AlN (space group Fm-3m) by PBEsol → atomic volume 8.3 Å^3/atom; vs measured: AlN (P63mc): volume = 10.43 Å³/atom (diffraction)
CrPtO2 (space group C2/m), +2% biaxial strain in the (010) plane by CHGNet 0.3.0 (machine-learned potential) → atomic volume 11.8 Å^3/atom
SrTaNb2O6 (space group Amm2) by MACE-MPA-0 (machine-learned potential) → atomic volume 13.2 Å^3/atom
LuSiGeNbO8 (space group I-4m2), pressure: 8 GPa by PET-OMAD-S (machine-learned potential) → atomic volume 10.9 Å^3/atom
AgCoO2 (space group P4/mmm) by MACE-MPA-0 (machine-learned potential) (remark: not the ground state; doubtful: it relaxed to a cell whose proportions differ from the given one's by over 8%) → atomic volume 11.3 Å^3/atom
YGa3O6 (space group R3) by MACE-MPA-0+D3(BJ) (machine-learned potential) → atomic volume 10.9 Å^3/atom
PdNi3Si4 (space group Pm) by r²SCAN+rVV10 → atomic volume 12.6 Å^3/atom
MoSi2-type FeAl2 by PBEsol → atomic volume 12.5 Å^3/atom
TbNiPb4 (space group Cmcm) by PBE → atomic volume 26.6 Å^3/atom
AuCuSb2 (space group P-3m1) by PET-OMat-S (machine-learned potential) → atomic volume 22.1 Å^3/atom
Ti2NbVO8 (space group Cmm2), +1.2% uniaxial strain along [010] by PBE → atomic volume 11.0 Å^3/atom
HfTiVN3 (space group C2/m) by PBE → atomic volume 10.2 Å^3/atom
Gd4Co4Ge7 (space group I4/mmm) by PBE+U → atomic volume 17.4 Å^3/atom
IrMnCoSi (space group F-43m) by PBEsol → atomic volume 12.1 Å^3/atom
Ti4AlN3 (space group P63/mmc), -2% biaxial strain in the (0001) plane by PBEsol → atomic volume 10.7 Å^3/atom; vs measured: unstrained Ti4AlN3 (P63/mmc): volume = 11.33 Å³/atom (diffraction)
MoSTe (space group Cm) by LDA → atomic volume 21.4 Å^3/atom
TiWAlC (space group P-3m1) by PET-MAD-S 1.6 (machine-learned potential) → atomic volume 13.6 Å^3/atom
TaWS4 (space group P-6m2) by PBE+D3(BJ) → atomic volume 18.1 Å^3/atom
C54 TiSi2 (space group Fddd), +2% biaxial strain in the (001) plane by PET-OMat-S (machine-learned potential) → atomic volume 14.6 Å^3/atom; vs measured: unstrained TiSi2 (Fddd): volume = 14.14 Å³/atom (diffraction)
Co2PtPd (space group P4mm) by SevenNet-l3i5 (machine-learned potential) → atomic volume 13.6 Å^3/atom
Pb2AlNbO6 (space group Pmm2) by MACE-MPA-0 (machine-learned potential) → atomic volume 13.0 Å^3/atom
Cu2SiP2 (space group Pmmm), pressure: 20 GPa by PBE → atomic volume 12.9 Å^3/atom
Zr3Si3N8 (space group P-6) by PBEsol → atomic volume 13.5 Å^3/atom
W3Mn3Pt2 (space group P-6m2), +3% biaxial strain in the (11-20) plane by PBEsol → atomic volume 14.2 Å^3/atom
TiSi2O6 (space group C2), -0.8% (001) biaxial strain by PET-MAD-S 1.6+D3(BJ) (machine-learned potential) → atomic volume 13.7 Å^3/atom
rutile SnO2, -0.8% (001) biaxial strain by PBEsol → atomic volume 12.1 Å^3/atom; vs measured: unstrained SnO2 (P42/mnm): volume = 11.91 Å³/atom (diffraction)
L12 Cu3Ag (space group Pm-3m), -1% (001) biaxial strain by r2SCAN → atomic volume 12.9 Å^3/atom
SiO2 (space group P6222), +2% uniaxial strain along [0001] by PET-MAD-S 1.6 (machine-learned potential) → atomic volume 13.7 Å^3/atom; vs measured: unstrained SiO2 (P6222): volume = 13.23 Å³/atom (diffraction)
TiPtNi2Si4 (space group Pm), pressure: 10 GPa by LDA → atomic volume 12.5 Å^3/atom
MgNiCr4O8 (space group F-43m), +3.6% (111) biaxial strain by PBEsol → atomic volume 10.6 Å^3/atom
cubic BaSnO3 by PBE → atomic volume 14.6 Å^3/atom; vs measured: volume = 13.87 Å³/atom (diffraction)
IrTe2 (space group Pnnm) by PBE → atomic volume 25.3 Å^3/atom; vs measured: IrTe2 (C2): volume = 23.77 Å³/atom (100 K, diffraction)